Relaxed structures from a DFT study of Be on Zn's site in ZnSe (F-43m)

They can include metastable forms and reference structures, such as a clean host or a free molecule. Learned potentials proposed many of the starting structures, and made any amorphous part.

A periodic cell (BeSe27Zn26), relaxed in r2SCAN:
54
Lattice="-8.4998 0 8.4998 0 8.4998 8.4998 -8.4998 8.4998 0" pbc="T T T"
Zn -2.808 0.007 2.809
Zn -5.667 2.837 2.834
Zn -8.504 5.693 2.81
Se -7.082 7.084 4.247
Se -9.912 9.915 4.25
Se -4.248 4.249 4.251
Zn -5.687 0.006 5.687
Zn -8.507 2.808 5.698
Zn -2.831 2.84 5.667
Zn -5.665 5.674 5.667
Zn -8.499 8.503 5.668
Se -7.085 4.247 7.084
Se -9.917 7.079 7.082
Se -4.245 7.085 7.085
Se -12.749 9.915 7.085
Se -7.08 9.916 7.082
Se -9.912 12.751 7.085
Zn -11.305 2.812 8.497
Zn -5.695 2.811 8.5
Zn -14.189 5.696 8.494
Zn -8.5 5.673 8.5
Zn -2.809 5.697 8.504
Zn -11.331 8.503 8.5
Zn -5.669 8.504 8.499
Zn -8.5 11.334 8.5
Be -8.494 16.978 8.504
Se -15.681 9.825 9.818
Se -9.834 15.669 9.834
Se -9.915 4.248 9.917
Se -12.752 7.085 9.917
Se -7.08 7.079 9.919
Se -9.918 9.915 9.919
Se -4.247 9.914 9.914
Se -12.751 12.746 9.906
Se -7.083 12.749 9.915
Zn -8.497 2.813 11.305
Zn -11.333 5.675 11.334
Zn -14.196 8.516 11.303
Zn -8.5 8.503 11.331
Zn -11.34 11.342 11.337
Zn -14.163 14.165 11.337
Se -15.593 12.746 12.749
Se -12.748 15.588 12.749
Se -9.916 7.085 12.755
Se -12.749 9.903 12.751
Se -7.086 9.914 12.752
Se -9.906 12.744 12.753
Zn -8.495 5.698 14.19
Zn -11.304 8.517 14.197
Zn -14.162 11.343 14.16
Zn -11.337 14.166 14.162
Se -12.747 12.745 15.594
Se -9.816 9.819 15.689
Se -15.663 15.669 15.665

A periodic cell (BeSe27Zn26, charge +2), relaxed in r2SCAN:
54
Lattice="-8.4998 0 8.4998 0 8.4998 8.4998 -8.4998 8.4998 0" pbc="T T T"
Zn -2.835 2.919 0.157
Zn -0.152 2.927 2.84
Zn -5.642 2.811 2.857
Zn -2.869 5.729 2.863
Zn -5.423 8.188 3.079
Se -4.25 4.267 4.249
Se -7.153 7.071 4.239
Se -9.93 9.906 4.225
Zn -3.114 8.193 5.386
Zn -2.857 2.818 5.642
Zn -5.633 5.729 5.634
Zn -8.349 2.917 5.665
Zn -8.523 8.547 5.675
Zn -5.711 11.342 5.706
Zn -8.501 14.095 5.693
Se -7.066 4.409 7.06
Se -9.943 7.116 7.056
Se -4.233 7.08 7.146
Se -12.776 9.904 7.066
Se -7.086 9.904 7.085
Se -9.925 12.687 7.072
Zn -5.659 2.93 8.341
Zn -8.501 5.805 8.499
Zn -11.326 8.548 8.476
Zn -5.676 8.548 8.518
Zn -8.502 11.311 8.498
Zn -11.304 14.093 8.499
Zn -5.692 14.079 8.497
Be -8.489 16.6 8.51
Se -16.132 10.069 9.359
Se -12.764 7.074 9.845
Se -9.937 4.408 9.936
Se -7.058 7.119 9.94
Se -9.915 9.903 9.914
Se -4.222 9.898 9.933
Se -12.788 12.712 9.912
Se -7.073 12.679 9.928
Se -9.866 15.542 9.873
Zn -5.668 5.673 11.332
Zn -8.482 8.546 11.322
Zn -11.296 11.343 11.287
Zn -8.504 14.08 11.309
Zn -11.312 16.966 11.317
Se -12.768 9.95 12.731
Se -15.585 12.711 12.713
Se -9.857 7.079 12.763
Se -7.069 9.901 12.775
Se -9.917 12.698 12.79
Se -12.748 15.562 12.751
Zn -11.334 14.166 14.166
Zn -14.185 16.966 14.184
Se -12.708 12.698 15.584
Se -15.626 15.541 15.634
Se -9.347 10.052 16.161

A periodic cell (BeSe64Zn63), relaxed in r2SCAN:
128
Lattice="-11.333 0 11.333 0 11.333 11.333 -11.333 11.333 0" pbc="T T T"
Be 0 -0.001 0
Zn -2.797 2.799 0.004
Zn -2.797 0 2.797
Zn -5.666 2.836 2.833
Zn -0.003 2.8 2.796
Zn -8.501 5.671 2.832
Zn -11.332 8.532 2.802
Zn -8.534 11.334 2.798
Se -4.25 4.249 4.25
Se -7.083 7.082 4.25
Se -12.749 12.745 4.249
Se -9.919 9.917 4.25
Zn -8.501 2.835 5.668
Zn -2.832 2.835 5.664
Zn -5.667 5.669 5.666
Zn -14.163 8.503 5.664
Zn -8.501 8.504 5.664
Zn -11.334 11.335 5.667
Zn -8.502 14.166 5.663
Se -7.083 4.248 7.084
Se -9.917 7.082 7.082
Se -4.25 7.082 7.083
Se -12.748 9.916 7.085
Se -7.083 9.917 7.083
Se -15.583 12.748 7.083
Se -9.917 12.747 7.085
Se -12.749 15.582 7.083
Zn -8.534 0 8.534
Zn -11.33 2.798 8.537
Zn -5.668 2.835 8.5
Zn -14.164 5.665 8.502
Zn -8.501 5.668 8.5
Zn -2.832 5.672 8.5
Zn -17.001 8.503 8.502
Zn -11.332 8.502 8.5
Zn -5.665 8.503 8.499
Zn -14.166 11.336 8.499
Zn -8.501 11.335 8.5
Zn -2.799 11.333 8.536
Zn -11.334 14.168 8.5
Zn -5.664 14.166 8.502
Zn -8.502 17.004 8.502
Se -9.918 4.251 9.918
Se -12.749 7.084 9.917
Se -7.083 7.082 9.917
Se -15.581 9.916 9.917
Se -9.917 9.915 9.917
Se -4.252 9.916 9.919
Se -18.417 12.745 9.917
Se -12.749 12.748 9.917
Se -7.085 12.747 9.918
Se -15.582 15.582 9.917
Se -9.917 15.58 9.918
Se -12.747 18.416 9.919
Zn -8.537 2.799 11.33
Zn -11.333 5.671 11.332
Zn -19.864 8.535 11.333
Zn -14.166 8.502 11.333
Zn -8.5 8.502 11.332
Zn -2.801 8.536 11.333
Zn -16.998 11.336 11.332
Zn -11.333 11.335 11.333
Zn -5.668 11.335 11.333
Zn -14.166 14.168 11.332
Zn -8.5 14.168 11.333
Zn -17.002 17 11.339
Zn -11.333 17.001 11.332
Se -12.748 4.252 12.748
Se -15.584 7.083 12.749
Se -9.917 7.084 12.749
Se -18.415 9.918 12.746
Se -12.749 9.916 12.749
Se -7.085 9.916 12.749
Se -21.342 12.652 12.657
Se -15.581 12.747 12.748
Se -9.916 12.748 12.749
Se -18.437 15.559 12.743
Se -12.748 15.58 12.748
Se -7.083 15.582 12.749
Se -15.564 18.432 12.743
Se -9.918 18.416 12.747
Se -12.651 21.338 12.655
Se -4.25 12.746 12.751
Zn -14.167 5.669 14.166
Zn -8.502 5.666 14.163
Zn -17.002 8.504 14.165
Zn -11.334 8.502 14.165
Zn -5.664 8.504 14.163
Zn -14.166 11.335 14.165
Zn -8.5 11.336 14.166
Zn -17.003 14.165 14.164
Zn -11.333 14.168 14.165
Zn -14.164 17.003 14.164
Se -12.749 7.083 15.584
Se -15.583 9.917 15.583
Se -9.917 9.916 15.581
Se -18.436 12.741 15.563
Se -12.748 12.747 15.581
Se -7.083 12.748 15.584
Se -21.255 15.56 15.561
Se -15.582 15.581 15.582
Se -9.917 15.582 15.583
Se -18.416 18.414 15.582
Se -12.743 18.43 15.566
Se -15.563 21.253 15.563
Zn -14.166 8.505 17.002
Zn -8.502 8.504 17
Zn -16.999 11.343 17
Zn -11.333 11.335 16.998
Zn -14.165 14.165 17.002
Zn -22.659 17.001 16.997
Zn -17 17.001 16.999
Zn -11.34 16.999 17.002
Zn -16.999 22.66 16.999
Se -12.746 9.918 18.416
Se -15.562 12.741 18.438
Se -9.916 12.745 18.417
Se -18.416 15.581 18.416
Se -12.743 15.558 18.439
Se -21.255 18.433 18.434
Se -15.582 18.414 18.416
Se -18.435 21.252 18.435
Zn -11.333 8.536 19.865
Se -12.657 12.653 21.342
Se -15.56 15.559 21.256
Se -18.433 18.432 21.256
Se -21.344 21.34 21.347
Zn -16.997 17 22.659

A periodic cell (BeSe27Zn26), relaxed in HSE06 with forces of up to 0.13 eV/Å left:
54
Lattice="-8.4998 0 8.4998 0 8.4998 8.4998 -8.4998 8.4998 0" pbc="T T T"
Zn -2.808 0.007 2.809
Zn -5.667 2.837 2.834
Zn -8.504 5.693 2.81
Se -7.082 7.084 4.247
Se -9.912 9.915 4.25
Se -4.248 4.249 4.251
Zn -5.687 0.006 5.687
Zn -8.507 2.808 5.698
Zn -2.831 2.84 5.667
Zn -5.665 5.674 5.667
Zn -8.499 8.503 5.668
Se -7.085 4.247 7.084
Se -9.917 7.079 7.082
Se -4.245 7.085 7.085
Se -12.749 9.915 7.085
Se -7.08 9.916 7.082
Se -9.912 12.751 7.085
Zn -11.305 2.812 8.497
Zn -5.695 2.811 8.5
Zn -14.189 5.696 8.494
Zn -8.5 5.673 8.5
Zn -2.809 5.697 8.504
Zn -11.331 8.503 8.5
Zn -5.669 8.504 8.499
Zn -8.5 11.334 8.5
Be -8.494 16.978 8.504
Se -15.681 9.825 9.818
Se -9.834 15.669 9.834
Se -9.915 4.248 9.917
Se -12.752 7.085 9.917
Se -7.08 7.079 9.919
Se -9.918 9.915 9.919
Se -4.247 9.914 9.914
Se -12.751 12.746 9.906
Se -7.083 12.749 9.915
Zn -8.497 2.813 11.305
Zn -11.333 5.675 11.334
Zn -14.196 8.516 11.303
Zn -8.5 8.503 11.331
Zn -11.34 11.342 11.337
Zn -14.163 14.165 11.337
Se -15.593 12.746 12.749
Se -12.748 15.588 12.749
Se -9.916 7.085 12.755
Se -12.749 9.903 12.751
Se -7.086 9.914 12.752
Se -9.906 12.744 12.753
Zn -8.495 5.698 14.19
Zn -11.304 8.517 14.197
Zn -14.162 11.343 14.16
Zn -11.337 14.166 14.162
Se -12.747 12.745 15.594
Se -9.816 9.819 15.689
Se -15.663 15.669 15.665

A periodic cell (BeSe27Zn26, charge +2), relaxed in HSE06 with forces of up to 0.16 eV/Å left:
54
Lattice="-8.4998 0 8.4998 0 8.4998 8.4998 -8.4998 8.4998 0" pbc="T T T"
Zn -2.837 2.917 0.156
Zn -0.152 2.927 2.843
Zn -5.643 2.813 2.86
Zn -5.435 8.211 3.065
Se -4.251 4.279 4.248
Se -7.145 7.08 4.229
Se -9.93 9.903 4.221
Zn -3.095 8.216 5.403
Zn -2.858 2.82 5.639
Zn -5.641 5.73 5.64
Zn -8.348 2.917 5.66
Zn -11.334 5.668 5.668
Zn -8.522 8.544 5.673
Zn -5.713 11.341 5.706
Zn -8.5 14.094 5.69
Se -7.07 4.399 7.066
Se -9.943 7.118 7.058
Se -4.228 7.088 7.14
Se -12.776 9.905 7.066
Se -7.086 9.9 7.086
Se -9.928 12.691 7.074
Zn -5.657 2.926 8.344
Zn -8.501 5.803 8.498
Zn -11.329 8.545 8.477
Zn -5.676 8.545 8.52
Zn -8.5 11.314 8.499
Zn -11.308 14.096 8.501
Zn -5.688 14.082 8.492
Be -8.492 16.589 8.507
Se -16.153 10.055 9.345
Se -9.931 4.401 9.931
Se -12.773 7.08 9.853
Se -7.06 7.118 9.941
Se -9.916 9.901 9.91
Se -4.221 9.898 9.934
Se -12.787 12.705 9.913
Se -7.07 12.687 9.929
Se -9.854 15.545 9.864
Zn -5.667 5.673 11.33
Zn -8.482 8.546 11.322
Zn -11.296 11.34 11.286
Zn -8.505 14.081 11.315
Zn -11.311 16.96 11.315
Zn -11.361 5.731 11.357
Se -12.767 9.95 12.734
Se -15.583 12.708 12.711
Se -9.859 7.086 12.77
Se -7.069 9.896 12.78
Se -9.921 12.693 12.793
Se -12.748 15.561 12.751
Zn -14.185 16.961 14.187
Se -12.706 12.692 15.582
Se -15.637 15.545 15.642
Se -9.329 10.04 16.171

A periodic cell (BeSe27Zn26, charge +2), relaxed in DD-RSH-CAM:
54
Lattice="-8.4998 0 8.4998 0 8.4998 8.4998 -8.4998 8.4998 0" pbc="T T T"
Zn -2.836 2.91 0.155
Zn -0.151 2.919 2.839
Zn -5.637 2.815 2.863
Zn -5.461 8.239 3.041
Se -4.25 4.285 4.25
Se -7.154 7.089 4.23
Se -9.935 9.905 4.222
Zn -3.072 8.245 5.428
Zn -2.862 2.821 5.637
Zn -5.638 5.74 5.639
Zn -8.349 2.909 5.665
Zn -8.526 8.546 5.675
Zn -5.711 11.343 5.705
Zn -8.502 14.094 5.688
Se -7.068 4.406 7.063
Se -9.944 7.114 7.056
Se -4.226 7.096 7.148
Se -12.778 9.903 7.062
Se -7.086 9.902 7.085
Se -9.927 12.687 7.07
Zn -5.66 2.92 8.344
Zn -8.501 5.799 8.498
Zn -11.325 8.547 8.472
Zn -5.677 8.547 8.523
Zn -8.502 11.312 8.498
Zn -11.309 14.093 8.498
Zn -5.686 14.08 8.498
Be -8.492 16.57 8.507
Se -16.147 10.021 9.347
Se -12.771 7.091 9.845
Se -9.935 4.406 9.933
Se -7.058 7.116 9.941
Se -9.915 9.901 9.913
Se -4.22 9.898 9.938
Se -12.791 12.706 9.911
Se -7.071 12.68 9.93
Se -9.848 15.546 9.855
Zn -5.669 5.671 11.331
Zn -8.477 8.546 11.322
Zn -11.296 11.343 11.287
Zn -8.502 14.08 11.314
Zn -11.307 16.956 11.312
Zn -11.363 5.74 11.359
Se -12.767 9.956 12.732
Se -15.587 12.706 12.71
Se -9.854 7.096 12.771
Se -7.064 9.9 12.778
Se -9.915 12.693 12.794
Se -12.748 15.561 12.751
Zn -11.333 14.164 14.167
Zn -14.19 16.955 14.189
Se -12.705 12.693 15.585
Se -15.644 15.546 15.652
Se -9.336 10.005 16.169

A periodic cell (BeSe27Zn26), relaxed in DD-RSH-CAM:
54
Lattice="-8.4998 0 8.4998 0 8.4998 8.4998 -8.4998 8.4998 0" pbc="T T T"
Zn -2.803 0 2.803
Zn -5.668 2.84 2.833
Se -7.084 7.084 4.246
Se -4.249 4.249 4.251
Se -9.914 9.914 4.25
Zn -5.695 0.001 5.695
Zn -2.832 2.841 5.667
Zn -5.666 5.673 5.665
Zn -8.499 8.502 5.668
Se -7.083 4.248 7.084
Se -9.918 7.08 7.082
Se -4.247 7.084 7.085
Se -12.748 9.914 7.085
Se -7.081 9.916 7.082
Se -9.913 12.752 7.088
Zn -11.3 2.804 8.494
Zn -5.7 2.805 8.504
Zn -8.5 5.673 8.499
Zn -11.331 8.503 8.501
Zn -5.668 8.503 8.499
Zn -8.499 11.335 8.5
Zn -11.305 14.2 8.508
Be -8.497 16.984 8.503
Se -15.693 9.807 9.804
Se -9.812 15.683 9.816
Se -9.915 4.249 9.916
Se -12.753 7.085 9.915
Se -7.081 7.08 9.919
Se -9.917 9.917 9.918
Se -4.25 9.914 9.917
Se -12.751 12.745 9.903
Se -7.085 12.752 9.915
Zn -8.494 2.806 11.299
Zn -11.335 5.675 11.335
Zn -14.199 8.517 11.3
Zn -8.501 8.504 11.331
Zn -11.338 11.341 11.337
Zn -14.161 14.166 11.336
Zn -8.508 14.198 11.306
Se -15.594 12.747 12.747
Se -12.748 15.594 12.75
Se -9.914 7.085 12.755
Se -12.749 9.902 12.751
Se -7.084 9.914 12.752
Se -9.903 12.744 12.753
Zn -11.3 8.518 14.201
Zn -14.162 11.342 14.162
Zn -8.507 11.303 14.201
Zn -16.991 14.2 14.195
Zn -11.337 14.166 14.161
Se -12.745 12.746 15.597
Se -9.801 9.805 15.698
Se -15.683 15.686 15.686
Zn -14.194 14.199 16.991
